Computed values

formula & space group & system & functional & remark & result & experiment \\
\hline
ZrO₂ & C2/m, No. 12 & (010) surface, 10.4 Å thick layer & DFT-HSE06 & - & theoretical lowest direct bandgap 4.881 eV & bulk ZrO2 (monoclinic, P21/c): smallest direct gap 5.3 eV (electron energy loss spectroscopy) \\
Au2Cu2Sn & P4/mbm & (100) surface, 6.9 Å film & DFT-HSE06 & doubtful: it includes the strain energy of another functional's geometry & surface energy per unit area 0.79 J/m² & - \\
SnZnGe₂O₆ & R3, No. 146 & - & MS-B86bl & - & near-Fermi-level density of states (DOS, window half-width ≈ 0.4 eV) 0.119 states/eV per atom & - \\
In3Ga2P4Sb & P1 & neutral Ga interstitial, 40-atom cell, from the pure elements & r2SCAN+rVV10 & doubtful & formation enthalpy 2.75 eV & - \\
marcasite-type RuN₂ & - & (001) surface, 4.0 Å thick layer & optPBE-vdW & - & theoretical bandgap energy 0.00 eV & - \\
YScInN₃ & P2/m, No. 10 & neutral vacancy on the Y sublattice, supercell size: 24 atoms, reference: pure elements & DFT-PBEsol & doubtful: the cell isn't fully relaxed & formation enthalpy 9.13 eV & - \\
β-Ba₂TiO₄ & - & substitutional Gd impurity at the Ti site, 1 of 4 replaced & DFT-r2SCAN & doubtful: it includes the strain energy of another functional's geometry & substitution energy 3.73 eV & - \\
cubic perovskite SrRuO₃ & - & - & PET-OMat-S (machine-learned potential) & - & Hill-averaged shear modulus G_H 60.66 GPa; Hill-averaged Young's modulus 160.4 GPa; elastic stiffness constant C11 237.9 GPa; elastic stiffness constant C12 106.2 GPa; elastic stiffness constant C44 57.43 GPa; Poisson's ratio (Hill) 0.322 & SrRuO3 (Pnma): shear modulus 60.1 GPa (sound velocities), Young's modulus 161 GPa (sound velocities), Poisson's ratio 0.343 (polycrystal, 97% dense, ultrasonic pulse-echo) \\
Pt₆Zn₈Al & R-3, No. 148 & (10-11) surface, 11.7 Å thick layer & DFT-HSE06 & - & near-Fermi-level density of states (DOS, window half-width ≈ 0.2 eV) 0.297 states/eV per atom & - \\
PbZn₃S₄ & P-43m, No. 215 & substitutional B impurity at the Zn site, 1 of 12 replaced & DFT-r2SCAN & - & ⟨d_NN⟩ (dopant site, 4-fold coordination) 1.958 Å; volume change per atom -2.371 % & - \\
Au₄Ag₃Cd₂ & C2/m, No. 12 & - & DFT-PBEsol & doubtful & near-Fermi-level density of states (DOS, window half-width ≈ 0.4 eV) 0.254 states/eV per atom & - \\
Bi₂Ge₃O₉ & P6₃/m, No. 176 & substitutional Si impurity at the Bi site, 1 of 4 replaced & HSE06+D3(BJ) & - & theoretical maximum gap around the Fermi energy 2.850 eV; theoretical energy separation between the highest filled and lowest empty states 2.850 eV; total spin moment per cell 1 μB; maximum local spin moment 0.336 μB & - \\